{"formula": "KO₃Cl phase II", "sg": "R3m", "case": "(112̄0) surface, film thickness 5.7 Å", "xc": "PBE", "electron affinity χ [eV]": 1.1}
{"formula": "AgCu₂Al₃ intermetallic", "sg": "C2", "case": "(100) surface, film thickness 9.1 Å", "xc": "r2SCAN", "work function Φ [eV]": 4.5}
{"formula": "ilmenite-type zinc metatitanate", "sg": "R3̄", "case": "substitutional Sn on the Ti site, 1 out of 8", "observed": "undoped ZnTiO3 (R-3): band gap 3.06 eV", "xc": "PBE0+D3(BJ)", "calculated widest DOS gap near the Fermi level E_F [eV]": 5.593, "calculated occupied-unoccupied gap [eV]": 5.593}
{"formula": "GaAl₄P₃As₂", "sg": "Imm2", "case": "(100) surface, film thickness 7.9 Å", "xc": "revPBE", "ionisation energy [eV]": 5.5}
{"formula": "alpha-quartz silica", "case": "(0001) surface, film thickness 10.9 Å", "observed": "SiO2 (amorphous): electron affinity 0.9 eV (298 K)", "xc": "PBEsol", "electron affinity χ [eV]": 4.6}
{"formula": "magnesium cadmium zinc telluride (MgCd₂ZnTe₄)", "sg": "I4̄", "xc": "LDA", "lattice parameter a [angstrom]": 6.301, "unit cell dimension c [angstrom]": 12.63, "mass density [g/cc]": 5.464, "average nearest-neighbor distance [angstrom]": 2.671, "average distance from Cd to its 4 nearest neighbors [angstrom]": 2.783}
{"formula": "yttrium gallium aluminum nitride (Y₃Ga₄AlN₈)", "sg": "C222", "xc": "PBEsol", "conduction-band effective mass [m₀]": 0.24}
{"formula": "Li₃PS₂Se₂", "sg": "Fmm2", "case": "(110) surface, film thickness 5.8 Å", "xc": "HSE06@PBE", "remark": "doubtful: the step to a band edge, which was taken from another method's bands, may not hold here", "electron affinity χ [eV]": 2.8}
{"formula": "defect chalcopyrite cadmium gallium telluride", "case": "neutral Te vacancy defect, 35-atom cell, μ_i = μ_i(pure element)", "xc": "PBE+D3(BJ)", "remark": "doubtful: it includes the strain energy of another functional's geometry", "formation energy [eV]": 2.1}
{"formula": "GeSi3C3Sn", "sg": "P3m1", "xc": "RPBE+D3", "density of states within about 0.4 eV of the Fermi energy [states/eV per atom]": 0.143}
{"formula": "In3Al2AsSb4", "sg": "R3m", "case": "(11-20) surface, 8.9 Å film", "xc": "r2SCAN", "calculated band gap [eV]": 1.0}
{"formula": "magnesium zinc oxide (Mg₂Zn₃O₅)", "sg": "C2/m", "case": "substitutional F on the O site (site 1 of 3), 1 out of 15", "xc": "SevenNet-0+D3(BJ) (machine-learned potential)", "ΔE_sub [eV]": 1.1}
{"formula": "cadmium zinc selenide (CdZnSe₂)", "sg": "P3m1", "observed": "CdZnSe2 (alloy, F-43m): band gap 2.1 eV (experimental value quoted from Adachi's 2009 compilation)", "xc": "r2SCAN+D4", "calculated widest DOS gap near the Fermi level E_F [eV]": 1.246, "calculated occupied-unoccupied gap [eV]": 1.246}
{"formula": "lead iodide", "sg": "Cmce", "case": "sheet, 2 layers thick", "xc": "LDA", "conduction-band effective mass [m₀]": 0.25}
{"formula": "C15 MgZn₂", "sg": "Fd3̄m", "case": "neutral Zn-on-Mg antisite, 24-atom host supercell", "xc": "r2SCAN", "average displacement of first-nearest-neighbor atoms away from the defect site [angstrom]": -0.011, "maximum host-atom displacement [angstrom]": 0.060}
{"formula": "ScBiSb₂Te₆", "case": "neutral Te vacancy defect (site 3 of 6) in a sheet, 20-atom host supercell", "xc": "PBE", "remark": "doubtful", "ionisation energy [eV]": 4.7}
{"formula": "Co4AlSiO8", "sg": "I-4m2", "xc": "PBE", "lattice parameter a [angstrom]": 5.810, "unit cell dimension c [angstrom]": 8.214}
{"formula": "protactinium antimonide (Pa₃Sb₄)", "sg": "I4̄3d", "case": "substitutional Zr on the Pa site, 8.33% Zr substitution", "xc": "LAK", "density of states within about 0.4 eV of the Fermi energy [states/eV per atom]": 2.089}
{"formula": "NiSi2", "sg": "P-3m1", "observed": "NiSi2 (Fm-3m): formation enthalpy -94.2 kJ/mol (298 K)", "xc": "PBE", "remark": "doubtful: it includes the strain energy of another functional's geometry", "formation energy from the elements [eV per atom]": -0.1}
{"formula": "Al2NP", "sg": "R3m", "case": "(11-20) surface, 5.2 Å film", "xc": "PBE+D3", "ionisation energy [eV]": 5.2}
{"formula": "NiGaS₂Br₂", "sg": "Pmm2", "case": "sheet, thickness 1 layer", "xc": "rVV10", "remark": "doubtful", "cleaving energy [J m-2]": 0.3}
{"formula": "BiSbSe₂Te", "sg": "R3m", "case": "sheet, thickness 1 layer", "xc": "LDA", "electron affinity χ [eV]": 4.8}
{"formula": "cerium silver zinc arsenide (CeAgZnAs₂)", "sg": "P3m1", "case": "(112̄0) surface, film thickness 6.5 Å", "xc": "PBE", "surface energy [J m-2]": 0.7}
{"formula": "MgVPO₆", "sg": "Cm", "xc": "r2SCAN", "formation energy from the elements [eV per atom]": -2.5}